According to GGA-PBEsol, Ba2ZrTiO6 [P4/mmm] (at 2 GPa) (remark: doubtful) has a reciprocal of the direction-averaged inverse hole effective mass of 1.209 m_e.
At the GGA-PBE level, BP [R-3m] shows a D_calc of 2.940 g/cm^3, an average nearest-neighbour interatomic distance of 1.869 angstrom, a lattice constant a of 3.219 angstrom, a c-axis lattice parameter of 15.77 angstrom and a B-site bond length averaged over the 4 nearest neighbours of 1.916 angstrom. In experiments on BP (sphalerite, F-43m), the density is 2.9 g/cm³ (low-temperature form).
At the MACE-MPA-0+D3(BJ) (machine-learned potential) level, Pb2ZrTiO6 (lead zirconate titanate 50/50) [No. 25] shows a mean atomic volume of 14.0 A^3/atom.
According to r2SCAN meta-GGA, γ-CuI [F-43m] (-2.25% biaxial strain in the (111) plane, other dimensions held) has an electron effective mass m* of 0.18 m_e. In experiments on unstrained CuI (F-43m), the electron mass is 0.3 m_e (quoted handbook value).
According to GW (G0W0 from PBE), B4 zinc monoxide has a theoretical band-gap energy of 1.77 eV. Experiment gives ZnO (P63mc) a band gap of 3.4 eV (wurtzite, 300 K).
According to PET-OMat-S (machine-learned potential), SrScC4 [No. 12] has a lowest ω_opt(Γ) (< 0 if imaginary) of 111.7 cm^-1.
At the DFT-LDA level, Ag8S [No. 71] (started as Immm) shows a formation enthalpy of 0.21 eV atom⁻¹.
According to revPBE, a 2D slab of HAlO2 (+2.4% uniaxial strain in its plane, at right angles to a shortest lattice vector) has a theoretical minimum direct band gap of 4.789 eV.
At the PBE+U level, Ba3Ti2SnO9 [No. 123] (+2.4% biaxial strain in the (100) plane) shows a theoretical minimum direct band gap of 1.779 eV.
According to EAM (force field), TaWCo3Cu [No. 160] (+1% biaxial strain in the (0001) plane) has an energy difference ΔE with respect to the unstrained lattice of 2.570 meV atom⁻¹ and an average in-plane normal stress (+ tensile, − compressive) of 3.138 GPa.
According to GGA-PBEsol, La2LuTaO7 [Cmmm] has a theoretical band-gap energy of 2.88 eV.
At the WC level, cubic perovskite SrNbO3 (+2.4% biaxial strain in the (001) plane) (remark: doubtful: it includes the strain energy of another functional's geometry) shows an energy difference ΔE with respect to the unstrained lattice of 31.15 meV atom⁻¹.
According to EAM (force field), TiNiCu [No. 107] (+2% uniaxial strain along [110], other dimensions held) (remark: doubtful: it relaxed to a cell whose proportions differ from the given one's by over 8%) has an energy difference ΔE with respect to the unstrained lattice of 3.636 meV atom⁻¹ and an axial stress under uniaxial loading (tensile positive) of 4.160 GPa.
According to HSE06@PBE, LiAuI4 [P21/c] (+0.5% biaxial strain in the (001) plane) has a theoretical band-gap energy of 0.95 eV.
At the DFT-LDA level, Cd2STe [P3m1] shows a D_calc of 5.624 g/cm^3, an average nearest-neighbour interatomic distance of 2.573 angstrom, a lattice constant a of 4.303 angstrom, a c-axis lattice parameter of 7.081 angstrom and a Cd-site bond length averaged over the 4 nearest neighbours of 2.648 angstrom.
At the PET-MAD-S 1.6 (machine-learned potential) level, HfTiTaN3 [No. 156] shows a mean atomic volume of 10.6 A^3/atom.
At the RPBE+U level, BaSrZr2O6 [No. 123] shows a theoretical minimum direct band gap of 3.590 eV.
At the GGA-PBEsol level, beta-trilithium nitride (remark: without LO-TO splitting) shows a maximum zone-center phonon frequency (no LO-TO splitting) of 617 cm^-1.
At the GGA-PBE level, Ta2TiSi6 [No. 21] (-1% uniaxial strain along [010]) shows a theoretical band-gap energy of 0.00 eV.
At the r2SCAN meta-GGA level, Fe [I4/mmm] (+1.6% uniaxial strain along [100]) shows a theoretical band-gap energy of 0.00 eV. In the lab, unstrained Fe (Im-3m) shows a band gap of 0 eV (a metal, no gap).
At the PW91 level, YSc4N5 [No. 87] (-2% biaxial strain in the (110) plane) shows a theoretical band-gap energy of 0.00 eV.
According to rigid-ion Morse (force field), BaSr2Ti3O9 [No. 164] (-0.5% biaxial strain in the (0001) plane) has a mean atomic volume of 12.2 A^3/atom.
At the GFN1-xTB (tight binding) level, Ge3Si7 [No. 44] (-0.8% biaxial strain in the (001) plane) (remark: doubtful: the gap is so narrow that the bands may be inverted) shows an electron effective mass m* of 0.40 m_e.
At the HSE06@PBE level, Ga4Al3As7 [Cm] (+2.4% biaxial strain in the (100) plane) shows a theoretical band-gap energy of 1.46 eV.
At the GGA-PBE level, stishovite (SiO2) [P42/mnm] shows a G_VRH of 201.7 GPa, a VRH Young's modulus of 484.4 GPa, a second-order elastic constant C11 of 391.6 GPa, a second-order elastic constant C12 of 164.2 GPa and a second-order elastic constant C13 of 176.3 GPa. In experiments on SiO2 (P42/mnm), the shear modulus is 220.3 GPa (single crystal, Hill average of measured single-crystal constants), the Young's modulus is 536.2 GPa (single crystal, Hill average of measured single-crystal constants), the C11 is 466 GPa (stishovite, Brillouin scattering), the C12 is 211 GPa (stishovite (rutile structure), 298 K) and the C13 is 192 GPa (single crystal, Brillouin scattering).
According to r2SCAN meta-GGA, MgSiP2O8 [Amm2] has a reciprocal of the direction-averaged inverse hole effective mass of 2.406 m_e.
At the r2SCAN meta-GGA level, TiSiC2 [P3m1] (+2% biaxial strain in the (0001) plane, other dimensions held) shows a lowest ω_opt(Γ) (< 0 if imaginary) of 78.75 cm^-1, an orientationally averaged electronic relative permittivity ε_r,∞ of 11.22 and an isotropically averaged refractive index n(λ → ∞) of 3.349.
According to DFT-LDA, La2Co3Cu3 [Pmmm] (+2.4% biaxial strain in the (001) plane) (remark: doubtful) has a strain along the (001) plane normal of -2.725 %.
At the HSE03 level, CuAsF4 [No. 166] (on the lattice of CuSbF4) shows a theoretical minimum direct band gap of 1.809 eV.
At the MACE-MPA-0+D3(BJ) (machine-learned potential) level, NaScHf2O6 [No. 121] shows a mean atomic volume of 12.3 A^3/atom.
According to r2SCAN meta-GGA, YAl2N3 [Cmcm] has a mean atomic volume of 10.8 A^3/atom.
At the GGA-PBE level, Li4GaBSb2 [R-3m] (at 3 GPa) shows a DOS within ~0.4 eV of E_F of 0.228 states/eV per atom.